Simulation summary

Compound	Space group	observed	Functional	Result
EuCd2P2	P-3m1	a = 4.325, c = 7.177 Å (trigonal CaAl2Si2-type, 298 K, XRD)	r2SCAN	a-axis length 4.332 angstrom; lattice constant c 7.096 angstrom
W18O49	P2/m	formation enthalpy -13800 kJ/mol (monoclinic)	LDA	formation energy per atom -2.49 eV atom⁻¹
CeIr2	Fd-3m	a = 7.571 Å (C15 Cu2Mg type)	optB88-vdW	a-axis length 7.634 angstrom
La5Ge3	P63/mcm	-	PBE+D3	atomic volume 29.4 Å^3/atom
cubic GaP	-	bulk modulus 88.2 GPa (zincblende, ultrasonic)	r2SCAN	incompressibility 87 GPa
TmAu2	I4/mmm	-	revPBE+D3	formation energy per atom -0.88 eV atom⁻¹
Ag7AsS6	P213	volume 20.52 Å³/atom (diffraction)	vdW-DF3-opt2	atomic volume 20.4 Å^3/atom
θ-Fe4Al13	-	-	RPBE	formation energy per atom -0.30 eV atom⁻¹